Simulation summary

Calculations on the Fe-Ru-Al compound FeRu5Al4 (No. 123) with r2SCAN yield a volumetric mass density of 8.42 g cm⁻³, an energy above the convex hull of competing phases of 25 meV atom⁻¹, a cohesive energy per atom of 5.62 eV per atom and a total density of states (TDOS) at E_F of 0.77 per eV per atom.

With r2SCAN+rVV10, we obtain for RuV2O7 (ruthenium vanadium oxide) (No. 12) a magnetic moment of 0.00 μ_B/atom.

Calculations on arsenic(III) telluride (No. 36) with r2SCAN+D4 yield a bulk modulus of 12 GPa. Measurements on As2Te3 (C2/m) find a bulk modulus of 24 GPa (powder, high-pressure X-ray diffraction).

With scattering in proportion to the density of states in r2SCAN with spin-orbit coupling, we obtain for Bi2PoTe2 (No. 12) (temperature: 300, doping: 20) a Seebeck coefficient at 300 K and an electron concentration of 10²⁰ cm⁻³ with a scattering rate proportional to the density of states of -18 μV K⁻¹ and a p-type Seebeck coefficient S (10²⁰ cm⁻³, 300 K, DOS-proportional scattering) of 8 μV K⁻¹.

Calculations on thorium(IV) carbide (No. 160) with r2SCAN yield a volumetric mass density of 10.48 g cm⁻³, an energy above the convex hull of competing phases of 30 meV atom⁻¹ and a cohesive energy per atom of 7.16 eV per atom. Experiment gives ThC (Fm-3m) a density of 10.64 g/cm³ (X-ray density) and a cohesive energy of 1435 kJ/mol (heats of formation).

With r2SCAN+rVV10, we obtain for Bi3GaSe6 (bismuth gallium selenide) (No. 166) a magnetic moment of 0.00 μ_B/atom.

Calculations on 4H-Ge (P63/mmc) with r2SCAN yield a volumetric mass density of 5.29 g cm⁻³, an energy above the convex hull of competing phases of 8 meV atom⁻¹ and a cohesive energy per atom of 3.87 eV per atom. In experiments on Ge (diamond type, Fd-3m), the cohesive energy is 3.88 eV per atom (Born-Haber cycle). In experiments on Ge (diamond, Fd-3m), the density is 5.32 g/cm³ (298 K).

With r2SCAN, we obtain for CrAgGe2 (chromium silver germanide) (No. 12) an E_f of 0.07 eV per atom.